Computed values

Formula & Space group & Theory & Result & experimental value \\
\hline
YSc7 & Immm & r²SCAN & principal component of the electric field gradient at the yttrium site 6.07 ×10²¹ V/m²; EFG asymmetry (Y) 0.51 & - \\
monoclinic CsInIBr & No. 6 & r2SCAN+rVV10 shifted to the HSE06 gap & refractive index at 589 nm nearly normal to the bc plane 2.04; refractive index along the b axis at 589 nm 2.18; principal refractive index at 589 nm (axis inclined 6° to c) 2.33 & - \\
orthorhombic CoGa3 & No. 62 & r²SCAN & enthalpy of formation -0.13 eV atom⁻¹ & CoGa3 (P42/mnm): formation enthalpy -118 kJ/mol (give or take 0.023, by high-temperature direct synthesis calorimetry) \\
Na3ScSi2O7 & Pnma & r²SCAN & Si–O nearest-neighbor distance 1.61 angstrom; Sc–O nearest-neighbor distance 2.06 angstrom; Na–O nearest-neighbor distance 2.33 angstrom & - \\
cubic MnCoNiAl & No. 216 & r²SCAN & reflection dip wavelength λ_dip 420 nm; dip reflectance 36 % & - \\
tetragonal BaPt2Au4 & No. 139 & r²SCAN & density of states at the Fermi level with spin-orbit coupling 0.41 per eV per atom & - \\
tetragonal ScIr2Zn & No. 123 & r²SCAN & real dielectric function ε1(633 nm) -8.9; imaginary part of the dielectric function at 633 nm 22 & - \\
orthorhombic ScAlSi & No. 62 & r²SCAN & real dielectric function ε1(633 nm) 0.89; imaginary part of the dielectric function at 633 nm 22 & - \\